First-principles data

Sr$_{6}$Hf$_{4}$Ti$_{5}$O$_{24}$ [Cm, monoclinic] by r2SCAN => volume 12.7 Å³/atom
delafossite LaCuO2 [R-3m] by HSE06 => volume 18.1 Å³/atom [experiment: volume 18.10 Å³/atom (diffraction)]
InO(OH) [Pmn21] by HSE06 => volume 10.0 Å³/atom [experiment: volume 9.80 Å³/atom (diffraction)]
AgCdSCl [P-4m2, tetragonal] by HSE06+D3 => volume 23.6 Å³/atom
Ba$_{2}$VN$_{3}$ [Cmce, orthorhombic] by r2SCAN => volume 18.5 Å³/atom
ReI$_{3}$ [Pmmn, orthorhombic] by r2SCAN+rVV10 => volume 33.9 Å³/atom [experiment: ReI3 (P21/m): volume 35.92 Å³/atom (diffraction)]
Nb$_{7}$V$_{8}$O$_{28}$(PO$_{4}$) [P1, triclinic] by r2SCAN+U => volume 10.8 Å³/atom
CaInN [P4/nmm, tetragonal] by r2SCAN => volume 18.2 Å³/atom
LiInSi$_{2}$N$_{4}$ [Pc, monoclinic] by r2SCAN => volume 10.8 Å³/atom
Ti$_{11}$MoSn$_{6}$ [P-31m, trigonal] by r2SCAN => volume 18.1 Å³/atom
K$_{8}$Ba$_{7}$SnNb$_{8}$S$_{32}$ [Pm, monoclinic] by HSEsol => volume 28.2 Å³/atom
Ir31Cu [Pm-3m], no spin by r2SCAN => volume 14.1 Å³/atom